Computed values

## Ag2ScCl5 [Cmcm]
hybrid DFT (HSE06) results
calculated smallest valence-to-conduction band separation at the same k-point: 4.33 eV
calculated band gap in the presence of spin-orbit coupling: 4.03 eV

## CoPdBr4 [C2/c, no. 15]
r2SCAN+U+rVV10 results
calculated smallest valence-to-conduction band separation at the same k-point: 1.24 eV

## Na5ErMo4O16 [I41/a, no. 88]
hybrid DFT (HSE06) results
remark: 4f levels left out
calculated smallest valence-to-conduction band separation at the same k-point: 5.32 eV

## hashemite (barium chromate)
hybrid DFT (HSE06) results
calculated smallest valence-to-conduction band separation at the same k-point: 4.41 eV
calculated band gap in the presence of spin-orbit coupling: 4.39 eV
experiment: band gap 2.6 eV, band gap 2.63 eV (powder, UV-visible diffuse reflectance)

## Li4GdUO6 [C2, no. 5]
hybrid DFT (HSE06) results
calculated smallest valence-to-conduction band separation at the same k-point: 3.93 eV

## NaTl2YF6 [C2/m, no. 12]
hybrid DFT (HSE06) results
calculated smallest valence-to-conduction band separation at the same k-point: 5.46 eV
calculated band gap in the presence of spin-orbit coupling: 5.25 eV
calculated smallest same-k valence-to-conduction gap with SOC: 5.25 eV

## Ba2CrO3Cl [P4/nmm, no. 129]
hybrid DFT (HSE06) results
calculated smallest valence-to-conduction band separation at the same k-point: 3.36 eV

## Rb3CeSc2Te6 [C2/m, no. 12]
hybrid DFT (HSE06) results
calculated smallest valence-to-conduction band separation at the same k-point: 2.51 eV